First-principles data

hybrid DFT (HSE06) run on chalcopyrite cadmium tin arsenide finished: calculated band gap = 0.2 eV; vs experimental value: band gap 0.26 eV
perturbation theory (r²SCAN) run on Zn2SbI (I-42d) finished: electronic permittivity, as AMSET was given it = 7.7
DFT (r2SCAN) run on thallium titanium oxide Tl₂Ti₂O₇ (C2/m) finished: calculated least direct gap = 2.25 eV
DFT (r2SCAN) run on thulium cobalt silicide Tm₃CoSi₂ (Pnma) finished: formation energy = -0.7 eV/atom
DFT (r2SCAN) run on intermetallic Fe₃Ir₄ (107) surface (I4/mmm) finished: surface energy = 2.4 J/m2
DFT (r2SCAN) run on aluminium telluride (Cc) finished: lattice thermal conductivity along a at 300 K by the Boltzmann equation in r2SCAN = 3.10 W/(m K), lattice thermal conductivity along b at 300 K by the Boltzmann equation in r2SCAN = 2.68 W/(m K), lattice thermal conductivity along c at 300 K by the Boltzmann equation in r2SCAN = 4.24 W/(m K), free path beyond which half of the heat is carried at 300 K by the Boltzmann equation in r2SCAN = 72.4 nm, mean lattice thermal conductivity with one isotope of each element at 300 K by the Boltzmann equation in r2SCAN = 3.35 W/(m K), share of the heat-carrying phonons' scattering that is by four-phonon collisions at 300 K by the Boltzmann equation in r2SCAN = 11.9 %
hybrid DFT (HSE06) run on Cu2ZnSiTeSe3 (Cm) finished: calculated least direct gap = 1.38 eV
optB86b-vdW run on cesium cadmium fluoride Cs₃Cd₂F₇ (I4/mmm) finished: density = 5.27 g/cm³, energy above competing phases = 0 meV/atom